At the PBEsol level, trigonal ScGaAl₂O₆ [#164] (remark: without LO-TO splitting) shows a top optical phonon of 751 cm-1.
At the PBE level, AgScNb2O7 [I-4m2] (at 2.5 GPa) shows a volume of 14.1 Å³/atom.
According to GFN1-xTB (tight binding), AlB3N4 [Imm2] (remark: doubtful: it relaxed to a cell whose proportions differ from the given one's by over 8%) has a volume of 11.5 Å³/atom.
Experiment gives RuAl (Pm-3m) a = 2.992 Å (quoted from Fleischer et al.) and a density of 7.95 g/cm³ (B2). According to LDA, B2 RuAl [Pm-3m] has a lattice constant a of 2.954 Å, a density of 8.248 g/cm³ and a mean distance to the nearest neighbour of 2.558 Å.
At the r2SCAN level, alpha-aluminium hydride (ε_biax = -0.8% in the (0001) plane) shows an energy relative to the unstrained cell of 0.365 meV/atom and a mean in-plane stress, positive in tension of -0.571 GPa.
Measurements on Li (P63/mmc) find a volume of 21.34 Å³/atom (78 K, diffraction). According to PBE, hexagonal close-packed metallic lithium has a volume of 20.1 Å³/atom.
At the SevenNet-0 (machine-learned potential) level, Sc2InGaO6 [R32] (R32 order with 100% unlike pairs) shows an energy of formation of -2.60 eV/atom.
According to MACE-MPA-0 (machine-learned potential), hexagonal TaMn₂B₆ [#191] has a volume of 8.1 Å³/atom.
According to PBEsol, tetragonal IrRu [#123] has a volume of 13.7 Å³/atom.
According to PBE, orthorhombic La₂V₃Ge₄Si [#72] has a net moment of 0.29 μB/atom.
According to rev-vdW-DF2, PbSnO2 [P4/nmm] has a lattice constant a of 3.928 Å, a lattice constant c of 10.01 Å, a density of 7.696 g/cm³ and a mean distance to the nearest neighbour of 2.279 Å.
At the PBE level, an ultrathin sheet of AlPN₂ shows a mean electron mass of 0.30 m_e.